Calculated properties

NiRu2Hf3 (space group I4/mmm), I4/mmm ordering, 67% unlike pairs by MS0 → calculated bandgap energy 0.00 eV
A15 SnTa3, +1% strain applied along the [111] axis by GGA-PBEsol → calculated bandgap energy 0.00 eV; vs observed: unstrained SnTa3 (A15, Pm-3n): band gap 0 eV (a metal, no gap)
MoRu4Al3 (space group Pmmm) by r²SCAN → calculated bandgap energy 0.00 eV
AlGaO3 (space group C2/c), +1.6% biaxial strain in the (001) plane, other dimensions held by GGA-PBEsol → calculated bandgap energy 2.71 eV; vs observed: AlGaO3 (alloy, R-3c): band gap 6.45 eV (film, XPS energy-loss onset)